Computed values

| formula | space group | case | experiment | functional | volume [Å³/atom] |
|---|---|---|---|---|---|
| AuCl2HRb4 | P2/m | - | - | PBEsol+D3 | 34.4 |
| rhombohedral aluminium carbide | - | -0.75% biaxial strain parallel to (11-20) | unstrained Al4C3 (R-3m): volume = 11.42 Å³/atom (diffraction) | DFT-PBEsol | 11.3 |
| AlCuNi2 | Pmmm | - | - | MACE-MPA-0 (machine-learned potential) | 11.7 |
| GeN8Sc6Zn | P-42m | - | - | DFT-r2SCAN | 13.7 |
| rock-salt tantalum monocarbide | Fm-3m | - | volume = 11.04 Å³/atom (diffraction) | PET-MAD-S 1.6 (machine-learned potential) | 11.1 |
| Ga2SSb | C2/m | - | - | DFT-HSE06 | 20.7 |
| Mo2NbSe2Te4 | P3m1 | P = 3 GPa | - | rVV10 | 24.3 |
| Al3Ga2PSb4 | R3m | - | - | DFT (LDA) | 26.6 |
| C2Ta3 | R-3c | - | - | DFT-PBEsol | 12.6 |
| ordered Hf0.5Ti0.5Al2 | F-43m | - | - | DFT-r2SCAN | 16.5 |
| Sr3CaBr8 | I4/mmm | +3% uniaxial strain along [001] | - | PET-MAD-S 1.6 (machine-learned potential) | 33.5 |
| Mg4HgSTe4 | R3m | - | - | MS0 | 31.6 |
| GaIn3SSe3 | R3m | P = 2 GPa | - | PET-OMat-S+D3(BJ) (machine-learned potential) | 25.8 |
| LaPtSn | P-6m2 | -3.6% biaxial strain in the (11-20) plane | unstrained LaPtSn (Pnma): volume = 23.63 Å³/atom (diffraction) | DFT-HSE06 | 24.0 |
| La3Ga2 | I4/mmm | - | - | SCAN+rVV10 | 27.6 |
| AlAsO4 (aluminium arsenate) | I41/amd | - | AlAsO4 (P3121): volume = 13.63 Å³/atom (293 K, diffraction) | DFT-PBEsol | 9.9 |